Simulation summary

Task: estimate the GGA-PBEsol result for a slab model of the (001) surface of CoO (cobalt monoxide) (about 12 Å thick) (remark: not the ground state).
Answer: net spin moment 1.49 μB per atom

Q: What does r2SCAN+D3(BJ) give for the (11-20) surface of NaCuCl2 (space group P3m1) (4.1 Å film)?
A: The EA is 1.97 eV.

Q: What does GGA-PBEsol give for a neutral Sn vacancy in cubic perovskite PbSnO3 (space group Pm-3m) (40-atom cell, from the pure elements)?
A: The formation energy is 9.92 eV.

Task: estimate the GGA-PBE result for the (001) surface of Ni2PAsS2 (space group P21) (16.9 Å film).
Answer: calculated electronic band gap 0.00 eV

Task: estimate the GGA-PBEsol result for FeCo2NiPd4 (space group Pm).
Answer: mean Ni–neighbor distance (12 nearest neighbors) 2.631 angstrom and mean Pd–neighbor distance (12 nearest neighbors) 2.639 angstrom

Task: estimate the r²SCAN result for the CaBe₂As₂(11-20) surface (space group P-3m1) (5.8 Å film).
Answer: calculated electronic band gap 1.12 eV

Task: estimate the GGA-PBEsol result for an ultrathin sheet of MoReSe₂S₂.
Answer: E_vac − EF 4.34 eV

Q: What does PET-MAD-S 1.6+D3(BJ) (machine-learned potential) give for the (001) surface of PtPdSe2S2 (space group P21/c) (8.4 Å film)?
A: The E_surf is 0.85 J/m2.

Q: What does HSE03 give for the (100) surface of GeSiN2O (space group P21) (19.2 Å film)?
A: The EA is 3.40 eV.

Q: What does revPBE give for the (010) surface plane of Ta₂O₅ (tantalum(V) oxide) (space group Cmmm) (13.0 Å film)?
A: The ionization potential is 5.44 eV.

Task: estimate the GGA-PBE result for a neutral Sc vacancy (site 1 of 2) in Sc2Y2AlN5 (space group R3m) (30-atom cell, from the pure elements) (remark: doubtful: it includes the strain energy of another functional's geometry).
Answer: formation energy 9.62 eV

Task: estimate the GGA-PBEsol result for the ScNbInC(10-10) surface (space group P6₃mc) (8.4 Å film) (remark: doubtful: it includes the strain energy of another functional's geometry).
Answer: E_surf 2.39 J/m2

Q: What does GGA-PBE give for CoCuSi2 (space group Pmn21)?
A: The density of states within about 0.2 eV of the Fermi energy is 0.389 states/eV per atom.

Q: What does SevenNet-l3i5 (machine-learned potential) give for the neutral Scᵢ defect in Ba₂CuScO₄ (space group P4/mmm) (32-atom cell, from the pure elements)?
A: The formation energy is 1.16 eV.

Task: estimate the GGA-PBE result for the neutral Vac_{Ga} defect in SrGa₂ (strontium digallide) (space group P6/mmm) (24-atom cell).
Answer: density of states within about 0.4 eV of the Fermi energy 0.438 states/eV per atom

Q: What does r2SCAN+D3(BJ)-ATM give for the fergusonite yttrium niobate(010) surface (space group C2/c) (5.5 Å film)?
A: The EA is 2.83 eV.

Task: estimate the LDA result for a sheet of SnGeS2 (space group Pmc21) (1 layer).
Answer: cleavage energy 0.57 J/m2

Task: estimate the GGA-PBE result for the TiWC(11-20) surface (space group P3m1) (6.0 Å film).
Answer: density of states within about 0.2 eV of the Fermi energy 0.868 states/eV per atom

Task: estimate the GGA-PBEsol result for the TaWN₂(11-20) surface (space group P-6m2) (5.8 Å film).
Answer: E_vac − EF 4.53 eV

Task: estimate the r²SCAN result for the (001) surface of rock-salt VC (space group Fm-3m) (18.5 Å film).
Answer: E_vac − EF 4.26 eV
In experiments on VC (Fm-3m), the work function is 3.85 eV (298 K).

Q: What does GGA-PBE give for the (001) surface of FeB-type TiSi (space group Pnma) (7.5 Å film)?
A: The E_surf is 2.41 J/m2.

Task: estimate the HSE06@PBE result for the B1 yttrium mononitride(001) surface (9.7 Å film).
Answer: calculated direct band gap 1.358 eV
Experiment gives bulk YN (Fm-3m) a smallest direct gap of 1.45 eV (powder, optical absorption edge).

Q: What does GGA-PBE give for the (001) surface plane of ZnSiO₃ (zinc metasilicate) (space group C2/m) (11.0 Å film)?
A: The EA is 4.65 eV.

Task: estimate the GGA-PBE result for the (101) surface of CoNiSi4 (space group P4/mmm) (9.3 Å film).
Answer: E_vac − EF 5.01 eV